{"compound": "O6Pb2SnTi", "space_group": "P4mm", "system": "initial space group P4mm", "method": "DFT (LDA)", "volume per atom [Å³/atom]": 13}
{"compound": "Fe2LiNaP2", "space_group": "P4mm", "system": "+0.5% biaxial strain parallel to (001)", "method": "PET-MAD-S 1.6 (machine-learned potential)", "volume per atom [Å³/atom]": 15}
{"compound": "MoS4W", "space_group": "P-6m2", "method": "PET-OMAD-S+D3(BJ) (machine-learned potential)", "volume per atom [Å³/atom]": 16}
{"compound": "AlN5Sc4", "space_group": "Immm", "system": "+4.5% biaxial strain parallel to (001)", "method": "DFT (r2SCAN)", "volume per atom [Å³/atom]": 12}
{"compound": "NbPdS6Ta", "space_group": "Cm", "system": "ε_[010] = +2.25%, uniaxial", "method": "PBE+D3(BJ)", "volume per atom [Å³/atom]": 19}
{"compound": "Si7Sn3", "space_group": "R3m", "method": "DFT (PBEsol)", "volume per atom [Å³/atom]": 24}
{"compound": "tetragonal perovskite potassium metaniobate", "system": "ε_[110] = -1.5%, uniaxial", "method": "DFT (r2SCAN)", "volume per atom [Å³/atom]": 13, "experimental value": "unstrained KNbO3 (P4mm): volume = 12.98 Å³/atom (diffraction)"}
{"compound": "BiFe2O6Ti", "space_group": "R3", "method": "SevenNet-l3i5 (machine-learned potential)", "volume per atom [Å³/atom]": 12}
{"compound": "KScZn2F8", "space_group": "Cm", "method": "WC", "volume per atom [Å³/atom]": 13}
{"compound": "N4V3Zr", "space_group": "Cmmm", "method": "DFT (PBE)", "remark": "not the ground state; doubtful", "volume per atom [Å³/atom]": 10}
{"compound": "Al2Se2Te", "space_group": "R3m", "method": "rev-vdW-DF2", "volume per atom [Å³/atom]": 24}
{"compound": "Ga5InP3Sb3", "space_group": "Cm", "method": "DFT (PBEsol)", "volume per atom [Å³/atom]": 25}